Computed values

1. GeSe, free-standing 2D crystal: PBE ionization potential (IP) 4.75 eV
2. ZnGe2SnO5 in P3m1: r2SCAN+rVV10 C44 5.05 GPa, Poisson's ratio (Voigt–Reuss–Hill average) 0.362
3. V2Se3Te, sheet, -1.2% biaxial strain in its plane: PBEsol maximum spin magnetic moment on a single atom 0.890 μ_B, total energy per atom referenced to zero strain 3.287 meV atom⁻¹, mean in-plane 2D stress (positive = tensile) -1.317 N/m
4. CrMnPSb in #156: PET-OMat-S (machine-learned potential) bulk modulus 56 GPa
5. NbW2CN2 in #8: PET-MAD-S 1.6 (machine-learned potential) atomic volume 10.5 A^3/atom
6. Nb5Si3 in I4/mcm: PET-OMat-S (machine-learned potential) atomic volume 16.3 A^3/atom; vs measured: volume 16.03 Å³/atom (diffraction)
7. TiTaRuCu intermetallic in #216, biaxial ε∥ = -2.4%, (001) plane: PBE atomic volume 15.2 A^3/atom
8. NbS2 (niobium sulfide) in #164: r2SCAN electronic density of states near the Fermi level (within about 0.2 eV) 0.532 states/eV per atom, mean Fermi velocity ⟨vF⟩ 4.907 10⁵ m/s
9. wurtzite AlSb: PBEsol heat of formation -0.11 eV per atom; vs measured: AlSb (cubic, F-43m): formation enthalpy -50.2 kJ/mol (298 K)
10. W2GeSiO8 in #35: PBE atomic volume 10.2 A^3/atom
11. Au2BiAsO8 in C2, +2% uniaxial strain along [100]: PBE electron effective mass m* 1.54 m0
12. In4GaN5 in Imm2: LDA heat of formation -0.29 eV per atom